Calculated properties

According to DFT (PBEsol), NaBe₂Zn₂P₃ in No. 160 (R3m ordering, 50% unlike pairs) has an average volume per atom of 16.3 A^3/atom. According to v2-sregTM, BSe in No. 194 has a N(E) within ~0.2 eV of EF of 0.185 states/eV per atom and an average band velocity magnitude at EF of 10.44 10⁵ m/s. At the HSE06+D3 level, CdAs₂S₄ in No. 166 shows a computed direct gap Eg,dir of 1.697 eV. At the rev-vdW-DF2 level, HfZr₂PtSe₈ in No. 6 shows a ΔE relative to the P2/m configuration of -3.765 meV per atom. According to BEEF-vdW, Mn₂FePtNi₈ in No. 8 has a N(E) within ~0.4 eV of EF of 0.818 states/eV per atom, a degree of spin polarisation around EF of -16.66 % and a largest atomic spin magnetic moment of 3.336 μB. According to DFT (PBEsol), Zr₂Sn in No. 194 (lattice parameters set to Ti₂Sn values) has a Hill-averaged shear modulus GH of 97.92 GPa, an isotropic Young's modulus in the Voigt–Reuss–Hill (VRH) scheme of 258.3 GPa, an elastic stiffness coefficient c11 of 400.9 GPa, an elastic stiffness coefficient c12 of 218.4 GPa, an elastic stiffness coefficient c13 of 113.0 GPa and an elastic stiffness coefficient c33 of 454.6 GPa. At the DFT (PBEsol) level, LaSn2BiO6 in R-3 shows an enthalpy of formation of -1.67 eV/atom. At the MACE-MPA-0 (machine-learned potential) level, Sc2InGaO6 in R3 (+0.75% uniaxial strain along [11-20]) shows an average volume per atom of 11.8 A^3/atom. According to rVV10, CTe₂ in No. 64 (6 GPa) has a N(E) within ~0.2 eV of EF of 0.224 states/eV per atom. At the PBEsol+U level, cubic Cu₃N (+3.6% shear deformation between [001] and [110]) shows an energy difference ΔE with respect to the unstrained lattice of 0.949 meV per atom and a σ_shear of 0.612 GPa. At the MS2 level, Cs₂AuH₅ in No. 107 shows a harmonic mean of the directional hole effective masses of 1.565 m₀. Measurements on PICl6 (tetragonal, P-421m) at ambient pressure find a density of 2.53 g/cm³ (single crystal, X-ray density from lattice constants, X-ray diffraction). Measurements on PICl6 (P-421m) at ambient pressure find a = 9.26, c = 5.68 Å (crystal structure determination). According to HSE06+D3, PICl₆ in No. 113 (8 GPa) has a lattice constant a of 8.377 angstrom, a c-axis lattice parameter of 5.185 angstrom, a mass per unit volume of 3.382 g/cm^3, a mean nearest-neighbour distance of 2.133 angstrom, a d_min(I–first shell) of 2.482 angstrom and a maximum distance from I to its first-shell neighbors of 2.482 angstrom. According to SevenNet-0 (machine-learned potential), Ca₄Co₃Ir₃Pb₂ in No. 166 (ε_biax = +2% in the (0001) plane) has an average volume per atom of 19.7 A^3/atom. According to BLYP, Sc₄Ag₂MgAl in No. 166 (+0.75% uniaxial deformation along [112̄0]) has a N(E) within ~0.2 eV of EF of 1.148 states/eV per atom. At the r2SCAN meta-GGA level, Ti₆CoAu in No. 139 shows a N(E) within ~0.2 eV of EF of 1.110 states/eV per atom, a Hill-averaged shear modulus GH of 55.55 GPa, an isotropic Young's modulus in the Voigt–Reuss–Hill (VRH) scheme of 146.9 GPa, an elastic stiffness coefficient c11 of 212.9 GPa, an elastic stiffness coefficient c12 of 97.04 GPa and an elastic stiffness coefficient c13 of 118.4 GPa. According to LC-ωPBE, Ba₂GdSbO₆ in No. 225 has a largest atomic spin magnetic moment of 6.797 μB. At the HSE06 hybrid DFT level, InScN2 in P-3m1 (P-3m1 order with 25% unlike pairs) shows an average volume per atom of 14.0 A^3/atom. According to DFT (PBEsol), Y₃InS₆ in No. 36 has a conduction-band effective mass of 0.80 m₀. At the HSE06 hybrid DFT level, GaBPAs in No. 25 shows a computed band gap of 0.86 eV. In experiments on unstrained TlCl (Pm-3m), the band gap is 3.2 eV (single crystal, luminescence excitation spectra). According to HSE06 hybrid DFT, rock-salt TlCl in Fm-3m (+2% biaxial strain in the (110) plane, other dimensions held) has a computed band gap of 3.43 eV. At the r2SCAN meta-GGA level, SrFe₂Se₆ in No. 162 (0.5 GPa) shows a net magnetization of 0.55 μ_B/atom. At the DFT-LDA level, C₁₂O₁₂Ru₄S₄ in No. 217 (4.5 GPa) shows a conduction-band effective mass of 2.03 m₀. According to HSE06+D3, CBrAs in No. 160 (ε_biax = -1% in the (0001) plane) has a computed band gap of 3.96 eV. At the HSE06 hybrid DFT level, AlBiO₃ in No. 12 (+2% equibiaxial strain in (001), other strain components zero) shows a computed direct gap Eg,dir of 4.199 eV and a median optical transition energy E_med of 7.811 eV. At the optB88-vdW level, IrPtGe₂Si₂ in No. 166 shows a computed band gap of 0.00 eV. According to DFT (PBEsol), Mo₃AlC₂ MAX phase has a lowest zone-center optical phonon frequency (negative if imaginary) of 51.67 1/cm. According to DFT (PBEsol), BaPbO₂ in No. 123 (lattice parameters set to BaCaO₂ values) has an elastic stiffness coefficient c33 of 228.5 GPa, an elastic stiffness coefficient c44 of 30.86 GPa, a Poisson's ratio (Hill) of 0.338, an aggregate compressional wave velocity VP of 4.505 km/s, a speed of sound (shear waves, polycrystal) of 2.226 km/s and a Debye characteristic temperature from elastic data of 286.0 K. At the r2SCAN meta-GGA level, CaSc2O4 in Pnma (+5.4% shear strain between [100] and [010]) shows an energy difference ΔE with respect to the unstrained lattice of 8.384 meV per atom and a σ_shear of 4.168 GPa. At the EV93 level, Sn₂SiGeO₈ in No. 119 shows a relative permittivity εr (electronic contribution, averaged over directions) of 3.902 and a direction-averaged n(0) of 1.975. At the r2SCAN meta-GGA level, Ta4Fe2NiPdSn4 in I-4 shows an average volume per atom of 18.1 A^3/atom. According to PET-MAD-S 1.6 (machine-learned potential), MgCuS2 in P3m1 has an elastic stiffness coefficient c44 of 13.99 GPa and a Poisson's ratio (Hill) of 0.374. At the MACE-MPA-0 (machine-learned potential) level, Rb4IrS4 in C2/m (remark: not the ground state) shows a Hill-averaged shear modulus GH of 8.65 GPa, an isotropic Young's modulus in the Voigt–Reuss–Hill (VRH) scheme of 22.58 GPa, a Poisson's ratio (Hill) of 0.304, an aggregate compressional wave velocity VP of 2.892 km/s, a speed of sound (shear waves, polycrystal) of 1.533 km/s and a Debye characteristic temperature from elastic data of 158.7 K.